Simulation summary

Within DFT-PBEsol, simple cubic silicon is found to have a volume of 15.9 Å³/atom. Experiment gives Si (Fd-3m) a volume of 20.02 Å³/atom (298 K, diffraction).

yttrium scandium gallium nitride (YSc4GaN6) [Cm] was studied in DFT-PBEsol, where its volume equals 11.5 Å³/atom.

Within PBE+D3(BJ), bismoclite (bismuth oxychloride) is found to have a volume of 18.6 Å³/atom. In the lab, BiOCl (P4/nmm) shows a volume of 18.49 Å³/atom (293 K, diffraction).

Ga3AlN4 [P3m1] (-1.6% uniaxial strain along [0001]) was studied in PBEsol+D3, where its volume equals 11.0 Å³/atom.

Within DFT-PBE, Ge2STe [R3m] (+1% biaxial strain in the (10-10) plane) is found to have a volume of 25.2 Å³/atom.

ruthenium was studied in DFT-PBE, where its volume equals 13.8 Å³/atom. Experimentally, Ru (P63/mmc) has a volume of 13.55 Å³/atom (diffraction).

Within DFT-PBEsol, TiHf2SiO8 [I-4m2] (uniaxial strain ε = -2.4% along [110]) is found to have a volume of 11.2 Å³/atom.

Within DFT-PBEsol, CsCl-type AlPd is found to have a volume of 14.2 Å³/atom.

Within PET-OMAD-S (machine-learned potential), SiMoN2 [R-3m] is found to have a volume of 8.8 Å³/atom.

Within DFT (LDA), Pb2SeTe [P4mm] (uniaxial strain ε = -0.5% along [001]) is found to have a volume of 29.8 Å³/atom.

Within DFT-PBE, Cd4CF4 [I4/mmm] is found to have a volume of 14.2 Å³/atom.

gamma-copper(I) bromide [F-43m] was studied in MACE-MPA-0 (machine-learned potential), where its volume equals 23.7 Å³/atom. When it is measured, the volume is 23.03 Å³/atom (diffraction).